| formula | symmetry | case | method | remark | result | measured |
|---|---|---|---|---|---|---|
| orthorhombic Bi$_{2}$O$_{5}$Si | Cmc2$_{1}$, no. 36 | ε_[100] = -1%, uniaxial | optB88-vdW | - | strain energy 0.464 meV per atom; uniaxial stress σ (positive in tension) -1.030 GPa | - |
| ordered Mg$_{0.5}$Cd$_{1.5}$PbO$_{4}$ | R-3m, no. 166 | - | DFT (PBEsol) | - | calculated band gap 0.00 eV | - |
| Mo-Ir-Ni compound Mo$_{2}$IrNi | Pmmm, no. 47 | - | DFT (LDA) | - | N(E) within ~0.4 eV of E$_{F}$ 0.788 states/eV per atom | - |
| Au$_{2}$Ba$_{4}$O$_{6}$S$_{2}$Sr | C2/m, no. 12 | - | MACE-MPA-0 (machine-learned potential) | - | volume per atom 21.5 Å^3/atom | - |
| CsNaMoCl6 | P312 | -1.2% biaxial strain in the (0001) plane | r2SCAN+rVV10 | - | net magnetic moment μ 0.22 Bohr magnetons per atom | - |
| body-centered cubic Nb | - | ε_[001] = +1.5%, uniaxial | vdW-DF2 | - | N(E) within ~0.2 eV of E$_{F}$ 1.726 states/eV per atom; average Fermi velocity 4.998 10⁵ m/s; isotropically averaged Drude plasma energy 8.568 eV; basal-plane Drude plasma energy ħω_p 8.613 eV; Drude ħω_p (c-axis component) 8.477 eV; bulk resistivity × MFP, directional mean 4.122 10⁻¹⁶ Ω m² | unstrained Nb (Im-3m): plasma energy = 7.21 eV (from infrared Drude fit, optical), plasma energy = 7.91 eV (from infrared Drude fit, optical), product of resistivity and mean free path = 3.72 10⁻¹⁶ Ω m² (the material constant of Mayadas et al.) |
| NaPTe$_{2}$Zr$_{2}$ | R-3m, no. 166 | - | DFT (LDA) | - | N(E) within ~0.2 eV of E$_{F}$ 0.276 states/eV per atom | - |
| ordered K$_{0.5}$Na$_{1.5}$S | P-4m2, no. 115 | - | hybrid DFT (HSE06) | - | calculated band gap 3.38 eV | - |
| ScPdGa | P-6m2 | - | HSE12 | without LO-TO splitting | highest Γ-point phonon frequency 231 cm⁻¹ | - |
| barium lead tin sulfide Ba$_{3}$Pb$_{2}$SnS$_{6}$ | C2, no. 5 | - | DFT (r2SCAN) | without LO-TO splitting | highest Γ-point phonon frequency 240 cm⁻¹ | - |
| Ti-Ni-Pd compound Ti$_{2}$NiPd | P4mm, no. 99 | - | PET-OMat-S (machine-learned potential) | - | lowest zone-center optical phonon frequency (negative if imaginary) 120.8 cm⁻¹ | - |
| Y-La-Cu compound Y$_{2}$LaCu | P4mm, no. 99 | - | DFT (PBEsol) | - | lowest zone-center optical phonon frequency (negative if imaginary) 70.32 cm⁻¹ | - |
| 2H-CuAlO2 | P63/mmc | -4.5% uniaxial strain along [1-100] | DFT (r2SCAN) | - | cell parameter a 2.756 Å; unit-cell parameter c 11.37 Å; crystal density 5.290 g/cm^3; average nearest-neighbor distance ⟨d$_{NN}$⟩ 1.856 Å; smallest first-neighbour distance of aluminum 1.853 Å; longest Al–neighbour distance in the first coordination sphere 1.903 Å | unstrained CuAlO2 (delafossite, 2H, P63/mmc): a = 2.863, c = 11.314 Å; unstrained CuAlO2 (delafossite, R-3m): density = 5.06 g/cm³ |
| Ag-In compound Ag$_{2}$In | R3m, no. 160 | - | DFT (r2SCAN) | - | ρ$_{ph}$(300 K) in the ab plane 7.696 μΩ·cm; e-ph resistivity at room temperature (I ∥ c) 7.455 μΩ·cm; total EPC strength λ 0.431; 300 K electron mean free path 13.48 nm | - |
| potassium lithium selenide KLiSe | P-6m2, no. 187 | - | DFT (PBEsol) | - | θ$_{D}$ from elastic constants 270.9 K | - |
| Cs2TeICl5 | I4mm | - | DFT (r2SCAN) | doubtful: the cell and its end members may not have kept one structure | excess enthalpy over a mechanical mixture of Fm-3m Cs$_{2}$TeI$_{6}$ and Fm-3m Cs$_{2}$TeCl$_{6}$ 17.32 meV per atom | - |